Computed values

At the LAK level, ZrSiC2 (R3m) (at a pressure of 2.5 GPa) shows a calculated bandgap of 1.04 eV.

When CaMg2N2 (P-3m1) is measured, the band gap is 3.25 eV (powder, optical reflectance). At the r2SCAN level, CaMg2N2 (P-3m1) shows a calculated bandgap of 2.76 eV.

As measured, BAs (F-43m) has a band gap of 1.82 eV (zincblende). According to GW (G₀W₀@PBEsol), cubic BAs (F-43m) has a calculated bandgap of 1.76 eV.

At the PW91 level, Zr4CdGeC2 (P-6m2) (on the lattice of Zr4ZnGeC2) shows a calculated bandgap of 0.00 eV.

According to r2SCAN, PtPdNi2Si4 (Pm) (under biaxial strain of -3.6% in the (010) plane) has a calculated bandgap of 0.00 eV.

Measurements on Ga0.8Al0.2As (alloy, F-43m) find a band gap of 1.7 eV (film, host layers of quantum well solar cell). At the r2SCAN level, ordered Ga0.8Al0.2As (Imm2) (+0.75% [010] uniaxial strain) shows a calculated bandgap of 1.19 eV.

According to GFN1-xTB (tight binding), W3MoSe8 (P-6m2) has a calculated bandgap of 1.10 eV.

At the rev-vdW-DF2 level, HfSSe (P3m1) shows a calculated bandgap of 0.72 eV.

At the HSE06@PBE level, ordered Sn0.25Ge0.75O2 (P2) (-2% [001] uniaxial strain) shows a calculated bandgap of 3.54 eV.

According to SCAN, Ta5NbN6 (Cm) (at a pressure of 20 GPa) has a calculated bandgap of 0.00 eV.

At the HSE06@PBE level, MgZn5O6 (P3m1) (+1% uniaxial strain along [1-100]) shows a calculated bandgap of 2.79 eV.

At the HSE06@PBE level, Ag5PS4I2 (Amm2) (under biaxial strain of +2% in the (001) plane) shows a calculated bandgap of 1.92 eV.

According to HSE06@PBE, W2MoO9 (Cmmm) (under biaxial strain of -1% in the (001) plane) has a calculated bandgap of 1.86 eV.

At the PBE+SOC level, Li3Ga (Fm-3m) (with the lattice vectors of Li3Ag) shows a calculated bandgap of 0.00 eV.

At the PBEsol level, SnGeSi2O8 (Cmm2) shows a calculated bandgap of 1.89 eV.

At the GLLB-SC level, CsRbSnF6 (P3m1) (under biaxial strain of +1% in the (10-10) plane) shows a calculated bandgap of 9.50 eV.